PBE predicts that a neutral In vacancy in InSc3N4 [Pmm2] (32-atom cell) has a calculated largest energy gap near the Fermi level of 1.606 eV and a calculated E$_{LUMO}$ − E$_{HOMO}$ of 0.000 eV.
PBE predicts that the (11$\bar{2}$0) surface of Ga$_2$H$_2$Sr [P$\bar{3}$m1, #164] (8.9 Å thick film) has a height difference between the highest and lowest nuclei in the film of 6.793 Å and a minimum interatomic distance of 1.741 Å.
PBEsol+D3(BJ) gives CaCdMgO$_3$ [C2/m, #12] (remark: doubtful: it includes the strain energy of another functional's geometry) a ΔE$_f$ of -2.27 eV atom⁻¹.
LDA gives the (1 1 0) surface of MgNi [Pm$\bar{3}$m, #221] (6.4 Å thick film) a density of states within about 0.2 eV of the Fermi energy of 0.499 states/eV per atom.
r2SCAN gives Sn2Pb6Se5TeS2 [Pm] (remark: doubtful: it includes the strain energy of another functional's geometry) a ΔE$_{mix}$ vs. Pm Sn$_2$Pb$_6$Se$_5$Te$_3$ and Pm Sn$_2$Pb$_6$Se$_5$S$_3$ of 11.71 meV/atom.
In the lab, undoped Li3PO4 (Pnma) shows an optical gap of 8.37 eV (single crystal, 78 K, optical absorption edge at K = 100 cm-1). revPBE+D3(BJ) predicts that V$_{\mathrm{P}}^{×}$ in beta-lithium orthophosphate (32-atom host supercell) has a calculated largest energy gap near the Fermi level of 3.620 eV and a calculated E$_{LUMO}$ − E$_{HOMO}$ of 0.954 eV.
HSE06 predicts that N substituting for O (next to 1 Hf and 2 Sn) in HfSnO4 [Cmmm] (1 in 16) has a calculated E$_{LUMO}$ − E$_{HOMO}$ of 2.986 eV, a net μ$_{spin}$ per cell of 1 μ_B and a max. atomic spin moment m$_s$ of 0.605 μ_B.
LDA gives S$_{\mathrm{P}}$ (site 2 of 4) in Al$_4$AsGaP$_4$ [Cm, #8] (sublattice concentration 1/12) (remark: doubtful: it includes the strain energy of another functional's geometry) an energy of substitution of 0.03 eV.